Calculated properties

Ba2BiNbO6 (space group P4/mmm), at 2.5 GPa | DFT-LDA | calculated electronic band gap: 0.0 eV; vs lab value: Ba2BiNbO6 (double perovskite, R-3): band gap 2.8 eV (film, 300 K, UV-vis-NIR absorption)
CuPt-ordered GaP0.5As0.5 (space group R3m, rhombohedral) | HSEsol | calculated electronic band gap: 1.8 eV; vs lab value: GaP0.5As0.5 (alloy, F-43m): band gap 2.05 eV
Ga3PAs2 (space group Cm, monoclinic) | DFT (PBEsol) | calculated electronic band gap: 0.6 eV
CuBiOTe (space group P4/nmm) | WC | calculated electronic band gap: 0.0 eV; vs lab value: band gap 0.4 eV (optical measurement)
NaSnP (space group P63mc), +2% biaxial strain in the (10-10) plane | HSE06 hybrid DFT | calculated electronic band gap: 1.0 eV; vs lab value: unstrained NaSnP (P63mc): optical gap 0.95 eV (from a Tauc plot for an indirect gap, at an unstated temperature, by diffuse reflectance)
Ga7Te10 (gallium telluride) (space group R32, rhombohedral), at 2 GPa | HSE06@PBE | calculated electronic band gap: 1.6 eV
wurtzite CuCl (space group P63mc, hexagonal) | HSE06 hybrid DFT | calculated electronic band gap: 2.4 eV; vs lab value: CuCl (F-43m): band gap 3.3 eV (approximate)
marcasite-type OsSb2, +2% uniaxial strain along [100] | HSE06@PBE | calculated electronic band gap: 0.6 eV; vs lab value: unstrained OsSb2 (Pnnm): band gap 0.21 eV (powder, 298 K, diffuse reflectance)
ordered Sn0.5Si0.5O2 (space group F-43m, cubic) | HSE06 hybrid DFT | calculated electronic band gap: 4.9 eV
ordered Sn0.5Ge1.5SiN4 (space group Pm, monoclinic) | HSE06@PBE | calculated electronic band gap: 3.6 eV
Mg4HfN4 (magnesium hafnium nitride) (space group P-43m, cubic) | r2SCAN+rVV10 | calculated electronic band gap: 3.0 eV
Mn4N (manganese nitride) (space group P-43m, cubic) | WC (remark: doubtful) | calculated electronic band gap: 0.0 eV
NaBiF6 (sodium bismuth fluoride) (space group Fm-3m, cubic) | DFT-LDA | calculated electronic band gap: 3.3 eV
trigonal Te, +0.75% biaxial strain in the (10-10) plane | GW (G0W0 from PBE) | calculated electronic band gap: 0.4 eV; vs lab value: unstrained Te (P3121): band gap 0.33 eV (0 K)
WTe2 (tungsten telluride), free-standing 2D crystal | HSE06 hybrid DFT | calculated electronic band gap: 1.5 eV
Ba2HfS4 (space group I4/mmm), +1.5% biaxial strain in the (100) plane | HSEsol | calculated electronic band gap: 1.6 eV
KMgSb (potassium magnesium antimonide) (space group P4/nmm, tetragonal) | DFT (PBE) | calculated electronic band gap: 1.3 eV
YCdInO4 (yttrium cadmium indium oxide) (space group R3m, rhombohedral), at 7.5 GPa | r2SCAN+rVV10 | calculated electronic band gap: 1.6 eV
ZrSi5C6 (space group P3m1) | DFT-LDA | calculated electronic band gap: 0.7 eV
ordered W0.5Mo0.5O3 (space group I4/mmm, tetragonal), +0.75% biaxial strain in the (100) plane | DFT-LDA (remark: doubtful: the gap is so narrow that the bands may be crossed or inverted) | calculated electronic band gap: 0.1 eV
B2 TiPt (space group Pm-3m), at 9 GPa | PW91+SOC | calculated electronic band gap: 0.0 eV
BaCu3O4 (barium copper oxide) (space group Cmmm, orthorhombic), +2% biaxial strain in the (001) plane | r2SCAN+D3(BJ) | calculated electronic band gap: 0.0 eV
Na3Sb (sodium antimonide) (space group Pmm2, orthorhombic), at 2 GPa | LAK | calculated electronic band gap: 0.0 eV; vs lab value: Na3Sb (hexagonal, Na3As type, P63/mmc): band gap 1.1 eV (n-type)
tetragonal BaTiO3 (space group P4mm, tetragonal), +1% biaxial strain in the (001) plane, other dimensions held | GW (G0W0 from LDA) | calculated electronic band gap: 3.3 eV; vs lab value: BaTiO3 (P4mm): band gap 3.1 eV (undoped, approximate)